Computed values

[HISS] GdSI, Bi substituting for S in a sheet, 1 in 12 (remark: doubtful: the run may have ended in a false, metastable or unconverged electronic or spin state): net spin moment of the cell = 85 μB
[OFR2] LaAu2ZnGa [I-4m2, no. 119]: density of states within about 0.2 eV of the Fermi level = 0.637 states/eV per atom
[DFT (PBEsol)] Au5In8Sb2 [Cm, no. 8], point defect V_In^0 (site 4 of 8), 45-atom supercell (remark: doubtful): density of states within about 0.4 eV of the Fermi level = 0.335 states/eV per atom
[DFT (PBEsol)] Al3P2As [P21], Sn substituting for P (site 2 of 2), 1 in 16 (remark: doubtful): substitution energy = 2.72 eV
[TPSS] Ag3AuSe2 [I4132] (remark: doubtful: it includes the strain energy of another functional's geometry): formation energy = -0.04 eV per atom [experimental value: formation enthalpy = -77.17 kJ/mol (powder, 298.15 K, EMF of solid-state galvanic cells)]
[vdW-DF-cx] W2RuNi, film with its surfaces parallel to the (100) planes, ~8 Å thick ({110} of the parent tetragonal lattice): density of states within about 0.2 eV of the Fermi level = 0.820 states/eV per atom
[HSE06 hybrid DFT] Ca6Au5Cu [Cmmm, no. 65], point defect V_Au^0 (site 3 of 3), relative to the pure elements, supercell of 36 atoms (remark: doubtful: it includes the strain energy of another functional's geometry): formation energy = 1.20 eV
[PET-OMat-S (machine-learned potential)] Ca2Rh3Pt [R-3m, no. 166], point defect Ba_Ca, substitution level 1/8: substitution energy = 1.29 eV
[r²SCAN+rVV10] lautite (CuAsS), point defect Fe_Cu, substitution level 1/8: density of states within about 0.4 eV of the Fermi level = 0.099 states/eV per atom, spin polarisation near the Fermi level = -25.23 %, net spin moment of the cell = 2.964 μB, largest spin moment on one atom = 2.730 μB
[DFT (PBEsol)] In3Se2 [C2/m, no. 12]: density of states within about 0.4 eV of the Fermi level = 0.304 states/eV per atom
[rMS-RPBEl] Ca4Rh3H12 [Im-3m, no. 229], point defect O_H (1-fold site), substitution level 1/24 (remark: doubtful: it includes the strain energy of another functional's geometry): substitution energy = -3.34 eV
[r²SCAN+rVV10] orthorhombic barium metasilicate: computed widest gap near the Fermi level = 5.352 eV, computed gap between filled and empty levels = 5.352 eV
[r2SCAN meta-GGA] FeCo3Ga4 [P4/mmm, no. 123], point defect Al_Ga (next to 4 Co and 4 Fe), 25% Al-doped (remark: doubtful: the cells may be in different spin or electronic states, so their differences needn't come from the stated change): density of states within about 0.4 eV of the Fermi level = 0.469 states/eV per atom, spin polarisation near the Fermi level = -32.05 %, net spin moment of the cell = 1.116 μB, largest spin moment on one atom = 2.002 μB
[DFT (PBEsol)] CaPS3, point defect V_P^0 in a sheet, 40-atom supercell (remark: doubtful): ionization potential = 4.41 eV
[PET-OMat-S (machine-learned potential)] HfTaNi6 [P-6m2], Pt substituting for Ni (site 1 of 2), 1 in 18: substitution energy = -0.66 eV
[HSE06 hybrid DFT] AuCu7 [Fm-3m, no. 225], point defect Au_Cu^0 (next to 12 Cu), 32-atom supercell (remark: doubtful): density of states within about 0.4 eV of the Fermi level = 0.232 states/eV per atom
[optPBE-vdW] tantalum nitride [I41md, no. 109], point defect O_N, substitution level 1/18 (remark: doubtful: it includes the strain energy of another functional's geometry): substitution energy = -0.24 eV
[DFT (PBEsol)] Sr2AgGa [P4/mmm, no. 123]: density of states within about 0.2 eV of the Fermi level = 0.701 states/eV per atom, shear modulus (Hill average) = 19.40 GPa, Young's modulus (Hill average) = 48.70 GPa, elastic constant C11 = 54.24 GPa, elastic constant C12 = 21.17 GPa, elastic constant C13 = 25.05 GPa
[DFT (PBEsol)] Li4NpO5 [I4/m, no. 87], point defect Li_i^0, 30-atom supercell: largest shift of a host atom = 1.694 Å
[r2SCAN meta-GGA] D022 niobium trialuminide [I4/mmm, no. 139], point defect Co_Nb, substitution level 1/9: density of states within about 0.4 eV of the Fermi level = 0.201 states/eV per atom
[SCAN+rVV10] La2Pt3NiAl4 [P-4m2, no. 115], point defect Pt_i^0, relative to the pure elements, supercell of 30 atoms (remark: doubtful: it includes the strain energy of another functional's geometry): formation energy = -1.22 eV
[DFT (PBEsol)] YPdSn [P31m, no. 157], point defect Pd_Y^0, 27-atom supercell: density of states within about 0.4 eV of the Fermi level = 0.495 states/eV per atom
[HLE17] Y2S2Te [Immm]: computed band gap = 2.21 eV
[r2SCAN meta-GGA] Y3CuAl5(10-10) surface [P-62m, no. 189], d_slab = 6.0 Å: surface energy = 1.44 J/m²